First-principles data

With r²SCAN, we obtain for Si (Ia-3) (+1% biaxial strain in the (110) plane) (remark: metallic, and in good metals electrons carry most of the heat; the lattice part leaves out scattering by electrons, so may be too high) a directionally averaged lattice thermal conductivity κL at 300 K of 36.38 W/mK and a directionally averaged lattice thermal conductivity at 300 K without isotope scattering of 37.63 W/mK. In the lab, unstrained Si (Ia-3) shows a thermal conductivity of 20 W/(m K) (polycrystal, 300 K, measured total).

Calculations on InB3P2As2 (P3m1) with r2SCAN+D3(BJ)-ATM+SOC yield a DOS within ~0.2 eV of EF of 0.159 states/eV per atom.

Calculations on ZrHfGe (P4/nmm, No. 129) with HSEsol yield an atomic volume of 19 Å³/atom.

Calculations on CsNaCd2Sb2 (P-3m1) with vdW-DF3-opt2 yield an atomic volume of 32 Å³/atom.

With PBEsol, we obtain for PtTaSi (P6_3mc, No. 186) (remark: doubtful) a resistivity ρ at 300 K of 102 uOhm cm.

With SevenNet-0 (machine-learned potential), we obtain for AlGa2InAs4 (R3m, No. 160) a heat of formation of -0.3 eV/atom.

Calculations on InLiTiZr (P4mm, No. 99) with PBEsol (remark: doubtful) yield a resistivity ρ at 300 K of 39 uOhm cm.

Calculations on WRuIr2 (Ama2) with HSE06 yield a calculated energy band gap of 0.0 eV.

Calculations on LiGe2H3O5 (P1, No. 1) with r²SCAN yield a static dielectric constant of 7.

Calculations on Al3CoRu2 (P4/mmm, No. 123) with HSE06 yield a lowest optical-branch frequency at the BZ center (negative for an imaginary mode) of 129.7 1/cm.

Calculations on HfSeH2 (R3m, No. 160) with vdW-DF-cx yield an atomic volume of 12 Å³/atom.

With HSE06, we obtain for Ta2TiW5 (Pmm2) a calculated energy band gap of 0.0 eV.

Calculations on WTaSSe3 (P3m1, No. 156) with HSE12s yield a DOS within ~0.2 eV of EF of 0.390 states/eV per atom.

Calculations on MoNbHf (Imma, No. 74) with r²SCAN yield an atomic volume of 19 Å³/atom.

Calculations on HgMgS2 (P3m1, No. 156) with PBEsol yield an atomic volume of 24 Å³/atom.

Calculations on HfSi (Cmcm, No. 63) with PBEsol yield a bulk elastic modulus of 163 GPa.

With PET-OMAD-S (machine-learned potential), we obtain for Cd4MgSe5 (R3m, No. 160) (biaxially strained by -1.2% in the (0001) plane) (remark: without LO-TO splitting) an ω_max(Γ) of 296 1/cm.

Calculations on VNb2CN2 (I4/mmm) with PET-MAD-S 1.6 (machine-learned potential) (remark: without LO-TO splitting) yield an ω_max(Γ) of 786 1/cm.

With r2SCAN-L, we obtain for NbHf3C4 (Pmmm, No. 47) an atomic volume of 12 Å³/atom.

Calculations on CoB (Cmcm, No. 63) (sheared by +3.38% between the [010] and [100] axes) with r²SCAN yield a lowest optical-branch frequency at the BZ center (negative for an imaginary mode) of 192.8 1/cm.

With MACE-MPA-0 (machine-learned potential), we obtain for AlZrSc2C (P4/mmm, No. 123) an atomic volume of 18 Å³/atom.

Calculations on Ruddlesden-Popper SnBa2O4 (I4/mmm, No. 139) (ε_[100] = +4.5%, uniaxial) with r²SCAN yield an atomic volume of 17 Å³/atom. When unstrained SnBa2O4 (I4/mmm) is measured, the volume is 16.17 Å³/atom (diffraction).

Calculations on Sc3O (P6_3/mcm, No. 193) with HSE06 yield a DOS within ~0.2 eV of EF of 0.557 states/eV per atom.

Calculations on AuLaTe (P4/nmm, No. 129) with HSE06 yield an atomic volume of 29 Å³/atom.